Calculated properties

According to DFT (r2SCAN), LiMn2FeO4 (I-42m) has a volume of 11.8 Å³ per atom.

At the DFT (r2SCAN) level, CaNb2N2 (P-3m1, No. 164) shows a volume of 13.8 Å³ per atom.

At the DFT (r2SCAN) level, KSb(BO3)2 (R-3, No. 148) shows a volume of 12.6 Å³ per atom. Measurements on KSb(BO3)2 (Cc) find a volume of 12.15 Å³/atom (293 K, diffraction).

According to HSEsol, LiAlSiS4 (I-4, No. 82) has a volume of 20.2 Å³ per atom.

At the DFT (r2SCAN) level, CaLaAu2Ge2 (P-6m2, No. 187) shows a volume of 22.7 Å³ per atom.

At the DFT (PBE) level, Ta3Os5 (Cmmm) shows a volume of 15.8 Å³ per atom.

According to DFT (r2SCAN), YbCuGa3 (C2/m, No. 12) has a volume of 17.8 Å³ per atom. Measurements on YbCuGa3 (C2/m) find a volume of 18.91 Å³/atom (296 K, diffraction).

At the r²SCAN+rVV10 level, InThSe3 (P-3m1, No. 164) shows a volume of 31.9 Å³ per atom.

According to DFT (PBE), KPt2S3 (R-3m) has a volume of 24.1 Å³ per atom. As measured, it has a volume of 22.63 Å³/atom (diffraction).

At the DFT (PBE) level, Te (I41/amd, No. 141) shows a volume of 32.2 Å³ per atom. In the lab, Te (P3121) shows a volume of 33.94 Å³/atom (diffraction).

According to r²SCAN+U, CuMn2F6 (P21/c, No. 14) has a volume of 12.6 Å³ per atom.

According to DFT (r2SCAN), LiFeCr4Se8 (F-43m) has a volume of 20.8 Å³ per atom.

At the DFT (PBEsol) level, LiCaRhSn (F-43m, No. 216) shows a volume of 18.2 Å³ per atom.

According to r²SCAN+rVV10, Ra2CaI6 (P-62m, No. 189) has a volume of 40.1 Å³ per atom.

At the DFT (r2SCAN) level, GdNi (Pm-3m, No. 221) shows a volume of 19.5 Å³ per atom. When GdNi (Cmcm) is measured, the volume is 20.62 Å³/atom (diffraction).

According to r²SCAN+rVV10, BiCuOS (P4/nmm, No. 129) has a volume of 15.8 Å³ per atom.